RbSnSe2S (space group P-1), tellurium substitutional on sulfur (Te_S), 10% Te substitution
functional: DFT (r2SCAN)
theoretical widest gap near the Fermi level: 1.489 eV
theoretical gap between filled and empty levels: 1.489 eV

SnTeS4, neutral Te vacancy in a sheet, 36-atom cell
functional: hybrid DFT (HSE06)
theoretical widest gap near the Fermi level: 0.919 eV
theoretical gap between filled and empty levels: 0.275 eV

double perovskite Ca2OsInO6, neutral calcium vacancy (V_Ca), 40 atoms per supercell
functional: CAM-B3LYP
remark: not the ground state; doubtful
theoretical widest gap near the Fermi level: 3.224 eV

Ga2Al3BN6 (space group R3), germanium substitutional on gallium (Ge_Ga) (site 2 of 2), 1 in every 8 substituted
functional: hybrid DFT (HSE06)
theoretical widest gap near the Fermi level: 3.870 eV
theoretical gap between filled and empty levels: 0.000 eV

In2Ga2P3As (space group R3m)
functional: DFT (r2SCAN)
theoretical widest gap near the Fermi level: 0.531 eV
theoretical gap between filled and empty levels: 0.531 eV

Ta2W2MoS10, neutral tantalum vacancy (V_Ta) (site 1 of 2) in a sheet, 30 atoms per supercell
functional: hybrid DFT (HSE06)
theoretical widest gap near the Fermi level: 0.210 eV
theoretical gap between filled and empty levels: 0.000 eV

Mg3CdZn2S6 (space group Cm), Bi substituting for Mg (site 1 of 3), 1 in 9
functional: sX-LDA
theoretical widest gap near the Fermi level: 1.292 eV
theoretical gap between filled and empty levels: 0.913 eV
net spin moment of the cell: 1 μB
largest spin moment on one atom: 0.388 μB

Mg2Cd3S3Se2 (space group Imm2), chlorine substitutional on sulfur (Cl_S) (site 2 of 3), 1 in every 9 substituted
functional: hybrid DFT (HSE06)
theoretical widest gap near the Fermi level: 1.925 eV
theoretical gap between filled and empty levels: 0.000 eV

Pb4Cd3SnSe8 (space group Pm)
functional: hybrid DFT (HSE06)
theoretical widest gap near the Fermi level: 0.766 eV
theoretical gap between filled and empty levels: 0.766 eV

Ga5AlSb6 (space group Pm)
functional: HSEsol
theoretical widest gap near the Fermi level: 0.808 eV
theoretical gap between filled and empty levels: 0.808 eV

SnPtO4 (space group I41md)
functional: evGW0@r2SCAN
theoretical widest gap near the Fermi level: 2.785 eV
theoretical gap between filled and empty levels: 2.785 eV

In4GaAs5 (space group I-4), neutral arsenic vacancy (V_As) (next to 4 In), 40 atoms per supercell
functional: hybrid DFT (HSE06)
theoretical widest gap near the Fermi level: 0.992 eV
theoretical gap between filled and empty levels: 0.000 eV
experimental value: Ga0.2In0.8As (alloy, F-43m): band gap = 0.51 eV (film, 300 K, direct, epitaxial single crystal on (100) GaAs, n = 1e17 to 1e18 cm-3, electroreflectance)

Bi2Si3O9 (space group P63/m), tantalum substitutional on bismuth (Ta_Bi), 1 in every 4 substituted
functional: DFT (LDA)
theoretical widest gap near the Fermi level: 2.134 eV
theoretical gap between filled and empty levels: 2.134 eV

CdSn2O2Br2, N substituting for O in a sheet, 16.7% N
functional: HSE12s
theoretical widest gap near the Fermi level: 2.184 eV
theoretical gap between filled and empty levels: 0.814 eV
net spin moment of the cell: 1 μB
largest spin moment on one atom: 0.366 μB

LuSb2O4Cl (space group P4/mmm), phosphorus substitutional on oxygen (P_O), 1 in every 16 substituted
functional: DFT-PBEsol
remark: doubtful: the cells may differ in a second way, such as a distortion that only some of them made, so their differences needn't come from the stated change
theoretical widest gap near the Fermi level: 1.272 eV
theoretical gap between filled and empty levels: 0.315 eV

RbBe4As3 (space group P4/mmm), neutral rubidium vacancy (V_Rb), 32 atoms per supercell
functional: hybrid DFT (HSE06)
theoretical widest gap near the Fermi level: 1.055 eV
theoretical gap between filled and empty levels: 0.000 eV

InAl7P3As5 (space group Cm), neutral phosphorus vacancy (V_P) (next to 2 Al and 2 In), 48 atoms per supercell
functional: DFT (LDA)
theoretical widest gap near the Fermi level: 0.837 eV
theoretical gap between filled and empty levels: 0.000 eV

Ag2HgBr2I2 (space group P2), neutral mercury interstitial (Hg_i), 28 atoms per supercell
functional: DSH
remark: doubtful
theoretical widest gap near the Fermi level: 2.190 eV

Ba2SrCaSe4 (space group P2/m), arsenic substitutional on selenium (As_Se) (next to 3 Ba, 2 Ca and 1 Sr), 1 in every 24 substituted
functional: r2SCAN+D3(BJ)-ATM
theoretical widest gap near the Fermi level: 1.294 eV
theoretical gap between filled and empty levels: 0.548 eV

Cu2SnCl6 (space group R3)
functional: DFT (LDA)
theoretical widest gap near the Fermi level: 2.225 eV
theoretical gap between filled and empty levels: 0.652 eV

SnI2O6F2 (space group P21)
functional: RS-DDH
theoretical widest gap near the Fermi level: 5.934 eV
theoretical gap between filled and empty levels: 5.934 eV
experimental value: band gap = 4.08 eV

CsBi2Br7 (space group P-1), neutral bromine vacancy (V_Br) (site 4 of 7), 40 atoms per supercell
functional: hybrid DFT (HSE06)
theoretical widest gap near the Fermi level: 1.469 eV
theoretical gap between filled and empty levels: 1.352 eV
net spin moment of the cell: 1 μB
largest spin moment on one atom: 0.315 μB

zinc-blende ZnS (space group F-43m)
functional: hybrid DFT (HSE06)
theoretical widest gap near the Fermi level: 3.377 eV
theoretical gap between filled and empty levels: 3.377 eV
experimental value: band gap = 3.8 eV (cubic, single crystal)

LiLa2FeO6 (space group R-3)
functional: vdW-DF2
remark: not the ground state
theoretical widest gap near the Fermi level: 0.705 eV
theoretical gap between filled and empty levels: 0.705 eV